formula  space group  case  theory  remark  result  experimental value
molybdenum gallium carbide (Mo2GaC)  P-6m2  -  PBEsol  -  calculated band gap 0.00 eV  Mo2GaC (P63/mmc): band gap 0 eV (a metal, no gap)
Ti2Ag intermetallic  I4/mmm  -1% uniaxial deformation along [100]  MACE-MPA-0 (machine-learned potential)  without LO-TO splitting  highest zone-center phonon frequency 283 cm⁻¹  -
KNaN2Cl  C2/m  -  HSE12s  -  calculated band gap 0.00 eV  -
barium gadolinium oxide (BaGd2O3)  C2/m  -  optPBE-vdW  -  net magnetic moment 0.00 μB per atom  -
barium strontium oxide (BaSr2O3)  Immm  -  rigid-ion Morse (force field)  -  volume 19.3 Å³ per atom  -
Sr3Ca3SiS8  R-3m  -  r2SCAN  -  mean electron effective mass 0.40 electron masses  -
titanium zinc nitride (Ti2ZnN)  P63/mmc  -1.2% uniaxial deformation along [1-100]  r2SCAN  -  volume 12.9 Å³ per atom  -
KNa2TlBr2Cl2  P2/m  -  HSE06  -  volume 30.0 Å³ per atom  -
niobium zirconium tantalum nitride (NbZrTa2N4)  Pmm2  -  vdW-DF3-opt2  -  calculated band gap 0.00 eV  -
titanium gold zinc silicide (TiAuZnSi)  Pmmm  -  r2SCAN  -  volume 15.1 Å³ per atom  -
Na2TlPSe4  I-42m  at p = 6 GPa  r2SCAN  -  lowest optical phonon at the zone centre (negative if imaginary) -30.55 cm⁻¹; mean electronic relative permittivity 6.511; long-wavelength refractive index (mean over directions) 2.552; birefringence (extraordinary less ordinary index) 0.147  -
magnesium bismuth oxide (Mg2Bi2O7)  C2/m  cell parameters taken from Mg2V2O7  PBEsol  -  lowest optical phonon at the zone centre (negative if imaginary) -193.7 cm⁻¹  -
Rb2SiP2  Ibam  -  r2SCAN+D3(BJ)  without LO-TO splitting  highest zone-center phonon frequency 486 cm⁻¹  -
Ti3V3C5N  P4/mmm  -  r2SCAN  -  lattice constant a 2.990 Å; lattice constant c 12.64 Å; density 5.444 g/cm³; mean distance to the nearest neighbour 2.100 Å  -
hexagonal Sb2Te  P-3m1  +1.5% biaxial strain in the (10-10) plane, other dimensions held  rVV10  without LO-TO splitting  highest zone-center phonon frequency 160 cm⁻¹  Sb2Te (P-3m1): highest zone-centre phonon 162 cm⁻¹ (film, Raman at room temperature)
monoclinic Ba2BiTaO6  -  biaxially strained by +1% in the (100) plane  PBEsol  -  volume 15.7 Å³ per atom  -
Al2BP3  Imm2  -  SOGGA11  -  volume 17.1 Å³ per atom  -
Ba2N2Br  C2/c  -  HSE06  -  density of states within about 0.2 eV of the Fermi level 0.155 states/eV per atom  -
HfSc3Ti4P4  I4mm  -  GAM  -  calculated band gap 0.00 eV  -
AgCd2InSe2S2  Fmm2  -  WC  -  calculated band gap 0.36 eV  -
Ag7In intermetallic  Fm-3m  -  r2SCAN  -  formation energy -0.03 eV per atom  -
TaAu5 intermetallic  C2/m  -  EAM (force field)  doubtful: it relaxed to a cell whose proportions differ from the given one's by over 8%  shear modulus (Hill average) 16.80 GPa; Young's modulus (Hill average) 48.55 GPa; Poisson's ratio (Hill average) 0.445; longitudinal speed of sound in a polycrystal 3.027 km/s; transverse speed of sound in a polycrystal 0.953 km/s; elastic Debye temperature 124.6 K  -
hafnium oxide (HfO2)  Pca21  +1% uniaxial deformation along [100], cell otherwise fixed  PET-OMAD-S (machine-learned potential)  -  energy relative to the unstrained cell 1.257 meV/atom; uniaxial stress, positive in tension 3.651 GPa  -
potassium barium vanadium oxide (KBaV2O6)  Fm-3m  -  r2SCAN  -  density of states within about 0.2 eV of the Fermi level 0.227 states/eV per atom  -
calcium manganese fluoride (CaMnF6)  R-3  -1.5% uniaxial deformation along [0001]  HISS  -  volume 15.7 Å³ per atom  -
chalcopyrite AgAlSe2  -  -  r2SCAN  -  volume 24.6 Å³ per atom  volume 23.83 Å³/atom (diffraction)
CuAu-I-type Ga2AsSb  -  -  PET-OMAD-S (machine-learned potential)  -  bulk modulus 54 GPa  -
Ba2Mg3Ga intermetallic  R-3m  -  mBEEF  -  formation energy -0.15 eV per atom  -
Mg4BiSbAs2O12  Amm2  -  HSE06  -  calculated band gap 4.47 eV  -
strontium silver antimonide (Sr2AgSb)  R-3m  -  B1WC  -  calculated band gap 0.51 eV  -
indium gallium selenide (InGaSe2)  C2/c  -  MACE-MPA-0 (machine-learned potential)  -  formation energy -0.52 eV per atom  -
Cu2IrAg intermetallic  Pmmm  -  r2SCAN  -  volume 13.7 Å³ per atom  -